* Y2ScAlN4 (P2/m): PBE atomic volume 12.5 Å³ per atom
* In4YAl3N8 (Cm, No. 8): PET-MAD-S 1.6 (machine-learned potential) ΔE_f -0.81 eV atom⁻¹
* FeAu7 (I4/mmm, No. 139): PET-OMat-S (machine-learned potential) ΔE_f 0.09 eV atom⁻¹
* NaLiCu2Se2 (Immm): MACE-MPA-0 (machine-learned potential) (remark: without LO-TO splitting) ω_max(Γ) 324 cm-1
* ScIrSi3 (I4mm, No. 107), in the LaIrSi3 lattice: LDA near-Fermi-level density of states (DOS, window half-width ≈ 0.2 eV) 0.318 states/eV per atom
* Li2TaNbO6 (R3, No. 146), under biaxial strain of +1.5% in the (0001) plane: PET-OMat-S (machine-learned potential) atomic volume 11.2 Å³ per atom
* ZrTiS4 (P-4m2, No. 115): PBEsol calculated energy gap 0.18 eV
* Ge2S3Se (P3m1, No. 156): MACE-MPA-0+D3(BJ) (machine-learned potential) ΔE_f -0.30 eV atom⁻¹
* Zr2RuNiSi2 (R-3m): PET-OMat-S (machine-learned potential) VRH shear modulus G 42.57 GPa, VRH Young's modulus 115.3 GPa, c11 171.8 GPa, c12 109.6 GPa, c13 107.6 GPa, c33 193.6 GPa
* NiCu3 (Fm-3m, No. 225): EAM (force field) minimum optical phonon frequency ω_min at the Γ point (imaginary modes negative) 177.8 cm-1
* Ag2CuSn (P-6m2, No. 187), pressurized to 4 GPa: PET-OMAD-S (machine-learned potential) atomic volume 16.8 Å³ per atom
* strontium stannate (P4/mbm, No. 127), under biaxial strain of -2.25% in the (001) plane: PBE harmonic mean of the directional hole effective masses 0.996 m₀, average in-plane stress (σ_xx + σ_yy)/2 (tensile > 0) -5.938 GPa
* BaCaSn2O6 (Amm2, No. 38): SevenNet-l3i5 (machine-learned potential) ΔE_f -2.13 eV atom⁻¹
* CdCu4O5 (I-4m2, No. 119): PBEsol ΔE_f -0.56 eV atom⁻¹
* A-type Y2O3 (P-3m1): PBE density ρ 5.449 g cm⁻³, mean NN distance 2.280 angstrom, a-axis lattice constant 3.670 angstrom, cell length c 5.901 angstrom, d_min(Y–any atom) 2.205 angstrom [observed: Y2O3 (cubic, Mn2O3 type, Ia-3): density 5.01 g/cm³ (X-ray cell dimensions)]
* FeCoF4 (Cmmm, No. 65), -1.6% [010] uniaxial strain: vdW-DF-C09 maximum local spin moment 3.726 μB
* W2ReO9 (P-3m1): PET-OMAD-S (machine-learned potential) VRH shear modulus G 124.3 GPa, VRH Young's modulus 317.5 GPa, c11 398.0 GPa, c12 120.2 GPa, c13 193.7 GPa, c33 325.9 GPa
* thallium chloride (Fm-3m, No. 225): PBE density ρ 5.752 g cm⁻³, mean NN distance 3.259 angstrom, a-axis lattice constant 6.518 angstrom, mean Cl-site bond distance (CN = 6) 3.259 angstrom [observed: density 6.37 g/cm³ (NaCl structure); TlCl (Fm-3m): a = 6.3 Å (film)]
* Bi8Se3S (P3m1, No. 156), uniaxial strain ∥ [0001]: +2.4%, transverse dimensions constant: PBE near-Fermi-level density of states (DOS, window half-width ≈ 0.4 eV) 0.436 states/eV per atom, uniaxial normal stress (compression negative) 1.103 GPa
* CoPt2Fe (P4/mmm, No. 123): PBE calculated energy gap 0.00 eV
* CdMg3SeTe3 (Pmm2, No. 25): PBEsol minimum optical phonon frequency ω_min at the Γ point (imaginary modes negative) 40.43 cm-1
* RuIr2NbO8 (Cmm2, No. 35): PBE+U net magnetic moment μ 0.05 μ_B/atom
* Pt2Co21B6 (Fm-3m): MACE-MPA-0 (machine-learned potential) atomic volume 10.1 Å³ per atom
* ZrSi3Ge4 (P3m1, No. 156): rSCAN calculated energy gap 0.26 eV